With PBE+D3(BJ), we obtain for Sn substituting for Bi (5-fold site) in beta-BiI (C2/m) (1 in 12) a theoretical widest gap in the density of states around E<sub>F</sub> of 0.336 eV and a theoretical energy of the lowest unoccupied state relative to the highest occupied state of 0.000 eV. Experimentally, BiI (C2/m) has a band gap of 0.12 eV (at 316 K, by angle-resolved photoemission, on a single crystal).

Calculations on TaNbO5 (P21/m) with r2SCAN meta-GGA yield a theoretical widest gap in the density of states around E<sub>F</sub> of 2.672 eV and a theoretical energy of the lowest unoccupied state relative to the highest occupied state of 2.672 eV.

Calculations on an indium-on-germanium substitution (In<sub>Ge</sub>) in ordered Ge<sub>0.5</sub>Si<sub>0.5</sub>O<sub>2</sub> (Cmmm) (1 in every 4 substituted) with DFT (PBEsol) yield a theoretical widest gap in the density of states around E<sub>F</sub> of 2.809 eV and a theoretical energy of the lowest unoccupied state relative to the highest occupied state of 0.000 eV.

With DFT (PBEsol), we obtain for a carbon-on-nitrogen substitution (C<sub>N</sub>) (site 3 of 8) in ordered Ge<sub>1.5</sub>Si<sub>1.5</sub>N<sub>4</sub> (Pm) (1 in every 16 substituted) a theoretical widest gap in the density of states around E<sub>F</sub> of 2.203 eV and a theoretical energy of the lowest unoccupied state relative to the highest occupied state of 0.550 eV.

With PBE0@PBE, we obtain for ordered Si<sub>0.5</sub>Ge<sub>0.5</sub> (P1) a theoretical widest gap in the density of states around E<sub>F</sub> of 1.734 eV and a theoretical energy of the lowest unoccupied state relative to the highest occupied state of 1.734 eV. In the lab, Si0.5Ge0.5 (alloy, amorphous) shows an optical gap of 1.45 eV (film, hydrogenated a-Si,Ge:H, about 50 at.% Ge, glow discharge, Tauc plot).

Calculations on a neutral Si vacancy in SiSe2 (Ibam) (36-atom cell) with r2SCAN+D3(BJ)-ATM yield a theoretical widest gap in the density of states around E<sub>F</sub> of 1.477 eV and a theoretical energy of the lowest unoccupied state relative to the highest occupied state of 1.477 eV. Experiment gives undoped SiSe2 (phase not stated) a band gap of 2.4 eV.

With DFT (PBEsol), we obtain for CdS (Imm2) (-1% biaxial strain in the (110) plane) a theoretical widest gap in the density of states around E<sub>F</sub> of 0.993 eV and a theoretical energy of the lowest unoccupied state relative to the highest occupied state of 0.993 eV. Experimentally, unstrained CdS (wurtzite, P63mc) has a band gap of 2.45 eV (direct).

Calculations on a neutral lead monovacancy (V<sub>Pb</sub>) in YPb<sub>2</sub>TaO<sub>6</sub> (Amm2) (30-atom supercell) with DFT (PBEsol) yield a theoretical widest gap in the density of states around E<sub>F</sub> of 2.484 eV and a theoretical energy of the lowest unoccupied state relative to the highest occupied state of 0.576 eV.

Calculations on an antimony-on-tin substitution (Sb<sub>Sn</sub>) in PbSnF<sub>4</sub> (C222<sub>1</sub>) (1 in every 4 substituted) with DFT (PBEsol) yield a theoretical widest gap in the density of states around E<sub>F</sub> of 2.491 eV and a theoretical energy of the lowest unoccupied state relative to the highest occupied state of 0.000 eV. As measured, undoped PbSnF4 (fluorite, Fm-3m) has a band gap of 3.5 eV (quenched to room temperature).

With HSE06 hybrid DFT, we obtain for ordered Ge<sub>0.5</sub>Si<sub>2.5</sub>N<sub>4</sub> (Pm) a theoretical widest gap in the density of states around E<sub>F</sub> of 5.648 eV and a theoretical energy of the lowest unoccupied state relative to the highest occupied state of 5.648 eV.

Calculations on TiSnS<sub>3</sub>Se (P3m1) (+1.6% biaxial strain in the (0001) plane) with HSE06 hybrid DFT yield a theoretical widest gap in the density of states around E<sub>F</sub> of 0.776 eV and a theoretical energy of the lowest unoccupied state relative to the highest occupied state of 0.776 eV.

Calculations on Cd substituting for Bi (site 2 of 2) in Bi2FeAlO6 (R3) (1 in 6) with DFT (PBE) yield a theoretical widest gap in the density of states around E<sub>F</sub> of 0.234 eV and a theoretical energy of the lowest unoccupied state relative to the highest occupied state of 0.000 eV.

Calculations on a sheet of InGa2Al3Te6 with HSEsol yield a theoretical widest gap in the density of states around E<sub>F</sub> of 2.401 eV and a theoretical energy of the lowest unoccupied state relative to the highest occupied state of 2.401 eV.

With rev-vdW-DF2, we obtain for the neutral carbon self-interstitial (C<sub>i</sub>) in rhombohedral graphite (C) (32-atom supercell) a theoretical widest gap in the density of states around E<sub>F</sub> of 0.755 eV and a theoretical energy of the lowest unoccupied state relative to the highest occupied state of 0.000 eV. In experiments on undoped C (diamond, Fd-3m), the band gap is 5.33 eV.

Calculations on a nitrogen-on-oxygen substitution (N<sub>O</sub>) (4-fold site) in Ba<sub>2</sub>ZrPbO<sub>6</sub> (I4/m) (dopant: N, 16.7%) with rev-vdW-DF2 yield a theoretical widest gap in the density of states around E<sub>F</sub> of 1.037 eV and a theoretical energy of the lowest unoccupied state relative to the highest occupied state of 0.000 eV.

Calculations on a neutral Zn vacancy in MgZnO2 (R-3m) (32-atom cell) with DFT (PBE) yield a theoretical widest gap in the density of states around E<sub>F</sub> of 2.301 eV and a theoretical energy of the lowest unoccupied state relative to the highest occupied state of 0.000 eV. In the lab, Mg0.5Zn0.5O (alloy) shows a band gap of 4.5 eV (film).

Calculations on HfPtSi (F-43m) with mBJ yield a theoretical widest gap in the density of states around E<sub>F</sub> of 1.373 eV and a theoretical energy of the lowest unoccupied state relative to the highest occupied state of 1.373 eV.

With PBE0@PBE, we obtain for neutral selenium on the tellurium site (Se<sub>Te</sub>) in a sheet of ordered In<sub>0.5</sub>Ga<sub>0.5</sub>Se<sub>0.5</sub>Te<sub>0.5</sub> (36-atom supercell) a theoretical widest gap in the density of states around E<sub>F</sub> of 2.107 eV and a theoretical energy of the lowest unoccupied state relative to the highest occupied state of 2.107 eV.

With PBE0@PBE, we obtain for PbFCl-type ZrOS a theoretical widest gap in the density of states around E<sub>F</sub> of 2.547 eV and a theoretical energy of the lowest unoccupied state relative to the highest occupied state of 2.547 eV.

Calculations on a bismuth-on-selenium substitution (Bi<sub>Se</sub>) in a sheet of WSSe (dopant: Bi, 8.33%) with DFT (PBE) yield a theoretical widest gap in the density of states around E<sub>F</sub> of 1.526 eV and a theoretical energy of the lowest unoccupied state relative to the highest occupied state of 0.000 eV.

With r2SCAN+rVV10, we obtain for a neutral magnesium monovacancy (V<sub>Mg</sub>) in ordered Mg<sub>0.5</sub>Hg<sub>0.25</sub>Zn<sub>0.25</sub>O (Amm2) (32-atom supercell) a theoretical widest gap in the density of states around E<sub>F</sub> of 0.959 eV.

Calculations on an antimony-on-sulfur substitution (Sb<sub>S</sub>) (site 1 of 2) in a sheet of ordered GeS<sub>0.5</sub>Se<sub>0.5</sub> (dopant: Sb, 12.5%) with HSEsol yield a theoretical widest gap in the density of states around E<sub>F</sub> of 0.997 eV, a theoretical energy of the lowest unoccupied state relative to the highest occupied state of 0.000 eV and a largest atomic spin magnetic moment of 0.138 μ_B.

With HSE06 hybrid DFT, we obtain for an antimony-on-tellurium substitution (Sb<sub>Te</sub>) in a sheet of WTe<sub>2</sub> (with 12.5% antimony and +1% equibiaxial strain in the sheet plane) a theoretical widest gap in the density of states around E<sub>F</sub> of 0.650 eV, a theoretical energy of the lowest unoccupied state relative to the highest occupied state of 0.170 eV, a total spin moment m<sub>s</sub> of the cell of 1 μ_B and a largest atomic spin magnetic moment of 0.164 μ_B.

With DFT (PBEsol), we obtain for a carbon-on-nitrogen substitution (C<sub>N</sub>) in cubic Hf<sub>3</sub>N<sub>4</sub> (1 in every 16 substituted) a theoretical widest gap in the density of states around E<sub>F</sub> of 0.800 eV and a theoretical energy of the lowest unoccupied state relative to the highest occupied state of 0.000 eV. In the lab, undoped Hf3N4 (I-43d) shows a band gap of 1.8 eV (at an unstated temperature, by x-ray absorption and emission).